DFT results

| compound | symmetry | case | theory | remark | result | measured |
|---|---|---|---|---|---|---|
| rock-salt potassium bromide | - | - | DFT (r2SCAN) | - | polycrystalline shear modulus in the Voigt-Reuss-Hill approximation 8.72 GPa; Hill Young's modulus E_H 22.17 GPa; C11 39.20 GPa; C12 4.60 GPa; C44 5.30 GPa | shear modulus = 7.83 GPa (rock salt, 298 K, Hill average of single-crystal constants, ultrasonic pulse), Young's modulus = 26.9 GPa (cubic, single crystal), C11 = 34.5 GPa (293 K), C12 = 5.8 GPa (cubic, single crystal, 298 K), C44 = 5.1 GPa (cubic, single crystal, 298 K) |
| Sc2GeSiO7 | Cm | - | DFT (PBEsol) | - | lowest zone-center optical phonon frequency (negative if imaginary) 109.3 cm-1; average ε_∞ 3.734; mean long-wavelength refractive index 1.932 | - |
| LaGa2 | P6/mmm | on the lattice of YGa2 | DFT (PBE) | - | DOS within ~0.2 eV of E_F 0.604 states/eV per atom; average band velocity magnitude at E_F 4.297 10⁵ m/s; Drude ħω_p (rms average over x, y and z) 3.983 eV; Drude ħω_p (ab-plane component) 4.324 eV; Drude plasma energy ħω_p along the c axis 3.195 eV; directionally averaged resistivity–mean free path product 16.17 10⁻¹⁶ Ω m² | - |
| NbTaCSi | R3m, no. 160 | - | MACE-MPA-0 (machine-learned potential) | - | bulk modulus K 176 GPa | - |
| NbRe3 | P2/m, no. 10 | - | DFT (PBEsol) | - | average Re-site bond length (8 nearest neighbors) 2.708 Å | - |
| elemental antimony | R-3m, no. 166 | relaxed from P21/m | rev-vdW-DF2 | doubtful | DOS within ~0.4 eV of E_F 0.471 states/eV per atom | - |
| alpha-chromic oxide | - | +2% (10-10) biaxial strain | DFT (PBEsol) | - | net spin moment 0.00 μ_B/atom | - |
| MoReS4 | R3m, no. 160 | - | vdW-DF-cx | - | DOS within ~0.2 eV of E_F 0.648 states/eV per atom | - |
| Hf3Zr2C5 | C2/m, no. 12 | +0.8% uniaxial strain parallel to [001] | WC | - | DOS within ~0.2 eV of E_F 0.147 states/eV per atom | - |
| Li7TaSe6 | R3, no. 146 | - | MACE-MPA-0 (machine-learned potential) | - | lowest zone-center optical phonon frequency (negative if imaginary) 55.31 cm-1 | - |
| WMoS2Se2 | P3m1 | -3.6% biaxial strain in the (0001) plane | PBE+D3(BJ) | - | strain energy 41.93 meV/atom; mean in-plane stress σ_∥ (positive = tensile) -10.66 GPa | - |
| 6H-carborundum | - | relaxed from P63mc | DFT (PBE) | - | crystal density 3.172 g cm⁻³; mean distance to the closest neighbouring atom 1.895 Å; lattice constant a 3.095 Å; c 15.19 Å; shortest interatomic distance involving Si 1.894 Å | density = 3.22 g/cm³ (6H, ceramic, 298 K, hot-pressed SiC-N grade, minor sintering additives, about 0.6 wt% O), a = 3.073, c = 15.07 Å (α, hexagonal) |
| AgCuAl2 | P-6m2, no. 187 | +3% (10-10) biaxial strain | EAM (force field) | - | strain energy 10.76 meV/atom; mean in-plane stress σ_∥ (positive = tensile) 3.501 GPa | - |
| Ga2AsBi | P-4m2 | - | PET-OMAD-S (machine-learned potential) | - | cell volume per atom 21.9 Å^3/atom | - |
| In2GaNAs2 | P3m1, no. 156 | - | HSE06+D3(BJ) | - | calculated band gap 0.00 eV | - |
| CdZnO2 | P3m1, no. 156 | (10-10)-plane biaxial strain: +1.5%, cell clamped out of plane | PBEsol+U | - | strain energy 5.104 meV/atom; mean in-plane stress σ_∥ (positive = tensile) 3.813 GPa | - |
| Ba2PbSnO6 | Fm-3m, no. 225 | at the lattice parameters of Ba2TiSnO6 | DFT (r2SCAN) | - | calculated minimum direct band gap 1.214 eV | - |
| LiMgSb | P4/nmm, no. 129 | - | DFT (PBEsol) | without LO-TO splitting | ω_max(Γ) 360 cm-1 | - |
| Pb2TiMnO6 | Fm-3m, no. 225 | - | DFT (LDA) | not the ground state; doubtful | hole conductivity effective mass (directional harmonic mean) 1.337 mₑ | - |
| GeSnO4 | Cmmm, no. 65 | - | rigid-ion Morse (force field) | - | lowest zone-center optical phonon frequency (negative if imaginary) 166.4 cm-1 | - |
| TaNbCr4 | F-43m | -2% biaxial strain in the (001) plane | DFT (PBEsol) | - | calculated band gap 0.00 eV | - |
| simple cubic arsenic | - | - | DFT (PBEsol) | - | bulk modulus K 91 GPa | As (R-3m): bulk modulus = 41.2 GPa (single crystal, single-crystal X-ray diffraction in helium at room temperature) |
| YAlTaNbO8 | P2, no. 3 | uniaxial [010] strain of +2%, laterally clamped | PBE0@PBE | - | calculated band gap 5.97 eV | - |
| Zn4SnGeSi2N8 | P1, no. 1 | (001)-plane biaxial strain: -3%, cell clamped out of plane | HSE06@PBE | - | calculated band gap 3.73 eV | - |